Lattice constant a: calculated and measured

LuAgSn (P63mc)
- calculated, r2SCAN: 4.655 Å
- lab: 4.635 Å (Guinier X-ray powder diffraction)

GdFe4Al8 (I4/mmm)
- calculated, PBEsol: 8.637 Å
- calculated, PBE+U: 8.725 Å
- lab: 8.75 Å (ThMn12 type, X-ray diffraction)

C15 HfFe2 (Fd-3m)
- calculated, r2SCAN: 7.029 Å
- calculated, PBE: 6.991 Å
- lab: 7.02 Å
- lab: 7.028 Å (C15, 298 K)

Li2CuSn2 (I41/amd)
- calculated, r2SCAN: 4.421 Å
- lab: 4.426 Å (single crystal, single-crystal X-ray diffraction)

Sc4Co7Ge6 (Im-3m)
- calculated, PBE: 7.85 Å
- calculated, LDA: 7.66 Å
- lab: 7.85 Å (U4Re7Si6 type)

cubic Fe3O4
- calculated, PBE0: 8.413 Å
- calculated, r2SCAN: 8.354 Å
- calculated, HSE06: 8.414 Å
- lab: 8.39 Å
- lab: 8.4 Å (spinel, 298 K)
- lab: 8.395 Å (magnetite, polycrystal, synthetic, Bridgman-grown)
- lab: 8.37 Å (inverse spinel, X-ray diffraction)

ZrIn2 (I41/amd)
- calculated, r2SCAN: 4.407 Å
- lab: 4.382 Å (powder X-ray diffraction)
- lab: 4.385 Å (cell quoted from ICSD 640720)

Ce2Sb (I4/mmm)
- calculated, PBE: 4.469 Å
- lab: 4.538 Å (293 K, diffraction)